As measured, MoSi2 (I4/mmm) has a formation enthalpy of -31.48 kcal/mol (298 K). Within DFT (r2SCAN), C11b MoSi2 is found to have a formation energy of -0.47 eV/atom.
Within DFT-PBE, the (10-11) surface of BaAlGe (P-6m2) is found to have a γ_surf of 0.53 J/m².
In experiments on CeS (phase not stated), the work function is 3.66 eV (1500 K, thermionic emission). Within DFT-PBE, a (100)-oriented surface of cubic CeS (Fm-3m) is found to have a work function Φ of 2.34 eV.
Within HSE06+D3, FrSbO3 (P-31c) is found to have a cell volume per atom of 20.5 Å3/atom.
Ac2Cu2In (P4/mbm) was studied in DFT (r2SCAN), where its formation energy equals -0.32 eV/atom.
A (110)-oriented surface of cubic Sc3InO (Pm-3m) was studied in DFT (r2SCAN), where its work function Φ equals 3.28 eV.
Within r²SCAN+rVV10, a (331)-oriented surface of cubic YRhTe (F-43m) (remark: may be polar) is found to have a γ_surf of 1.39 J/m².
MOF-74(Mg) with 1 out of 6 Mg atoms replaced by Ni and F on the aromatic rings was studied in our DFT code (rVV10), where its BE of PH3 equals 97.6 kJ mol⁻¹, its density ρ equals 1.07 g/cm³, its diameter of the largest sphere that fits in the pores equals 11.3 Å and its maximum diameter of a sphere that can diffuse through equals 9.8 Å.
Si: silicon with 1 C, 1 F and 1 H added, and 3 Si removed, in charge state −1, structure db6ea8 was studied in our DFT code (PBEsol), where its energy relative to the initial configuration equals -2.40 eV.
monoclinic ScOF (P21/c) was studied in DD-r²SCANH, where its DD-r2SCANH minimum direct gap minus fundamental gap equals 0.14 eV.
orthorhombic ordered NiSn0.25Ge0.75 (Pmn21) was studied in DFT (r2SCAN), where its cell volume per atom equals 14.1 Å3/atom.
Within VASP (PBEsol with hybrid band edges), Al-doped 4H-SiC (10^20.55 cm⁻³) grown at 1900 °C with an anion share of 1 is found to have a log10 of the free hole concentration p in cm⁻³ of 18.05, a log10(compensating charge concentration [cm^-3]) of 19 and a supersaturation Δμ of 0.404 eV.
When Pd2B (Pnnm) is measured, the volume is 12.47 Å³/atom (diffraction). Within r²SCAN+rVV10, Pd2B (Pnnm) is found to have a cell volume per atom of 12.6 Å3/atom.
Cr2BrCl4F (P1) was studied in r²SCAN+rVV10 (remark: the magnetic order is undecided), where its magnetization M equals 0.75 μ_B/atom.
Within our DFT code (r²SCAN), AlSb/Ga3InSb4 (cation first, ε = +0% in Ga3InSb4) (remark: positive if it keeps its carrier in the second material) is found to have a valence-band discontinuity ΔEV of 0.337 eV and a conduction band edge offset of 0.881 eV.
trigonal CuTaF6 (P312) was studied in r²SCAN, with faces that a learned potential relaxed and DFT didn't, where its formation energy of a 5 nm nanoparticle from MLIP-relaxed slabs (no DFT relaxation) equals -2.887 eV/atom.
Within our DFT code (PBEsol), HfO2: polar orthorhombic HfO2 with 1 O, 1 Y and 2 H added, and 1 Hf removed, in charge state +1, structure 028c2f is found to have an energy relative to the initial configuration of 0.38 eV.
Within hybrid DFT (HSE06), RuB4S4 (P1) is found to have a calculated minimum direct band gap of 3.18 eV.
20 µm of 2H-BP, doped to 2e15 cm⁻³ was studied in VASP (mBJ), where its VBD equals 1130 V, its critical electric field equals 0.965 MV/cm and its field for an electron ionization rate of 10⁴ cm⁻¹ equals 1.18 MV/cm.
cubic Ac2ZnTiO6 (Fm-3m) was studied in DFT (r2SCAN), where its density ρ equals 8.66 g/cm³, its decomposition energy ΔEd (compound minus competing phases) equals -11 meV/atom and its cohesive energy Ec equals 6.28 eV/atom.
A (101)-oriented surface of tetragonal Ni2Be (I4/mmm) (spin-restricted) was studied in DFT-PBE, where its work function Φ equals 4.63 eV.
+0%-strained GaN heterostructure with four AlN and then two GaN monolayers, a top layer of NbN and indium in plane 2 of the channel was studied in our DFT code (PBE) (remark: planes in order from the GaN), where its sheet electron density equals 9.35 10¹²/cm², its minimum intralayer buckling δ_min of the nitride planes equals 0.58 Å, its 2DEG depth equals 3.92 Å and its intersubband energy separation ΔE equals 0.793 eV.
tetragonal Ba2InO3Cl (P4/nmm) was studied in DFT (r2SCAN), where its density ρ equals 5.80 g/cm³, its decomposition energy ΔEd (compound minus competing phases) equals -32 meV/atom and its cohesive energy Ec equals 4.91 eV/atom.
A P(S) center in triclinic ZnAl2S4 (P1) was studied in the study of a defect (r²SCAN, against HSE06's band edges), where its defect formation energy at mid-gap under the most favorable growth conditions equals 1.32 eV.